[PW91] rutile-type SiO2, (001)-oriented surface, 4.0 Å thick layer: electron affinity (EA) = 5.11 eV [measured: SiO2 (phase not stated): electron affinity = 0.9 eV]
[DFT (PBE)] zinc blende AlP (space group No. 216), (110)-oriented surface, 5.8 Å thick layer: average nearest-neighbour interatomic distance = 2.353 Å, separation of the film's two opposite outermost atomic planes = 4.257 Å, minimum nearest-neighbour distance = 2.334 Å
[DFT (PBEsol)] CoRh (space group No. 187): bulk modulus = 244 GPa
[DFT-LDA] β-GaSe (space group No. 194): volume per atom = 23.8 Å3/atom [measured: volume = 24.13 Å³/atom (diffraction)]
[DFT (PBEsol)] ordered NiSe0.5S0.5 (space group No. 156), Te_S center, sublattice concentration 1/9: ΔE_sub = 0.61 eV
[DFT (PBE)] CaMg2 (space group P63/mmc), (10-10) surface, 10.8 Å film: workfunction = 3.06 eV
[PET-MAD-S 1.6+D3(BJ) (machine-learned potential)] SnZrSe4 (space group No. 164), neutral V_Se center (next to 3 Sn), 24-atom cell, chemical potentials of the pure elements: formation energy = 1.67 eV
[DFT (PBE)] Cu3AgPt (space group No. 160), (11-20)-oriented surface, 6.8 Å thick layer (remark: doubtful): density of electronic states g(E) within roughly 0.2 eV on either side of the Fermi level = 0.478 states/eV per atom
[MACE-MPA-0 (machine-learned potential)] LaYO3 (space group P3m1), (11-20) surface, 7.6 Å film: specific surface energy = 1.06 J/m^2
[DFT (PBE)] Ga2Cd (space group No. 164), Al_Ga center, sublattice concentration 1/18: cell length a = 3.174 Å, unit-cell parameter c = 6.982 Å, average distance from the dopant site to its 12 nearest neighbors = 2.999 Å, relative change in mean atomic volume = -0.175 %
[PET-OMAD-S+D3(BJ) (machine-learned potential)] Ga4In4AsP7 (space group No. 6): polycrystalline P-wave velocity = 5.040 km s⁻¹, shear sound speed (polycrystalline) = 2.723 km s⁻¹, elastic-constant Debye temperature T_D = 321.4 K
[r2SCAN meta-GGA] AlGa2In3As6 (space group No. 156), neutral Ga_i center, 36-atom cell, chemical potentials of the pure elements (remark: doubtful: it includes the strain energy of another functional's geometry): formation energy = 2.82 eV
[optB88-vdW] TaFeSe4 (space group No. 8), freestanding sheet, 2L (remark: doubtful): computed band gap E_g = 0.00 eV
[DFT-LDA] ordered AlP0.5Sb0.5 (space group No. 156), (11-20)-oriented surface, 18.4 Å thick layer: electron affinity (EA) = 4.15 eV
[EAM (force field)] AlCu4 (space group No. 166), (10-11)-oriented surface, 9.2 Å thick layer: specific surface energy = 1.35 J/m^2
[r2SCAN meta-GGA] VTiZrN3 (space group No. 156), (11-20)-oriented surface, 4.6 Å thick layer: specific surface energy = 2.67 J/m^2
[PET-OMat-S (machine-learned potential)] InGa2N3 (space group Cmc21), (100) surface, 14.9 Å film: specific surface energy = 1.51 J/m^2
[DFT (PBEsol)] RhNiAl2 (space group P4/mmm), (110) surface, 10.4 Å film: density of electronic states g(E) within roughly 0.2 eV on either side of the Fermi level = 0.467 states/eV per atom
[HSE06@PBE] LiNbO3-type MgSiO3, (11-20)-oriented surface, 9.7 Å thick layer: E_vac − E_VBM = 7.76 eV
[PET-OMAD-S (machine-learned potential)] defect chalcopyrite Ga2CdTe4: formation enthalpy = -0.32 eV atom⁻¹
[DFT (PBE)] SnLiCl3 (space group No. 161), neutral Li_Sn center, cell size N_atoms = 30: average outward displacement of the defect's nearest neighbors = 0.212 Å, maximum change in position of a host atom = 0.879 Å
[DFT (PBE)] NbTaAsP (space group No. 44): volume per atom = 16.8 Å3/atom
[HSE06@PBE] ordered Al0.5Ga0.5As (space group No. 156): computed direct band gap = 1.424 eV
[DFT (PBEsol)] GeBiTe2 (space group R-3m), neutral Bi vacancy, 28-atom cell: average outward displacement of the defect's nearest neighbors = -0.073 Å, maximum change in position of a host atom = 0.209 Å
[DFT-LDA] ScGe2SbSe5 (space group No. 156), freestanding sheet, layer count 1 (remark: doubtful): E_vac − E_VBM = 5.17 eV
[DFT (PBE)] WVC (space group No. 31), (100)-oriented surface, 7.4 Å thick layer: workfunction = 4.24 eV
[rVV10] Co2CaAs2, (101) thin film, thickness t ≈ 11 Å (ordered-cell indices): workfunction = 4.67 eV
[LAK] Li3Cl2I (space group I4/mmm): computed band gap E_g = 5.53 eV
[HSE06@PBE] Sr3Al3Si2TaO14 (space group No. 150), neutral V_O center (next to 1 Al and 1 Ta), cell size N_atoms = 46 (remark: doubtful): computed largest energy gap near the Fermi level = 3.276 eV
[vdW-DF-cx] matlockite-type BaFCl (space group No. 129), (100)-oriented surface, 8.9 Å thick layer: electron affinity (EA) = 0.45 eV
[revPBE] CaAl2PbSi (space group P3m1), (11-20) surface, 4.3 Å film: computed direct band gap = 0.774 eV
[r²SCAN0] tetragonal spinel Mn2ZnO4 (remark: not the ground state): computed largest energy gap near the Fermi level = 3.660 eV, computed gap between the highest occupied and lowest unoccupied levels = 3.660 eV, maximum local spin moment = 3.793 μB [measured: band gap = 1.7 eV (spinel, p-type)]